DFT results

In the lab, Ba2BiTaO6 (R-3) shows a band gap of 3.2 eV (film, 40 nm, optical absorption). We ran HSE06@PBE on Ba2BiTaO6 (#25) (constrained to the Pb2BiTaO6 lattice) and found that its theoretical minimum vertical band gap is 3.347 eV.

We ran HSE06@PBE on Mg2AsBr (#166) and found that its theoretical minimum vertical band gap is 1.558 eV.

Experimentally, unstrained LaAlO3 (R-3c) has a band gap of 5.6 eV (single crystal, optical measurement). When cubic lanthanum aluminate (biaxially strained by -2.25% in the (001) plane, cell otherwise fixed) is calculated with HSE06@PBE, the theoretical minimum vertical band gap is 5.175 eV.

When unstrained PbS0.5Se0.5 (alloy, Fm-3m) is measured, the band gap is 0.33 eV (300 K). We ran DFT (LDA) on Pb2SSe (#123) ((110) biaxial strain, ε = +2.4%) (remark: doubtful: the gap is so narrow that the bands may be crossed or inverted) and found that its theoretical minimum vertical band gap is 0.066 eV.

We ran GW (G0W0 from PBE) on InGaS2 (#6) and found that its theoretical minimum vertical band gap is 1.899 eV.

When Na2SeO4 (Fddd) (+2.4% uniaxial strain along [001], other dimensions held) is calculated with LAK, the theoretical minimum vertical band gap is 3.981 eV.

We ran DFT-HSE06 on an atomically thin sheet of molybdenum ditelluride (in-plane ε_xx = ε_yy = -1%) and found that its theoretical minimum vertical band gap is 1.651 eV.

In experiments on unstrained YTaO4 (C2/c), the optical gap is 5.0 eV (single crystal, absorption edge from Tauc plots of polarized transmittance). We ran HSE06@PBE on yttrium tantalate (#4) (biaxially strained by +2% in the (001) plane, cell otherwise fixed) and found that its theoretical minimum vertical band gap is 5.185 eV.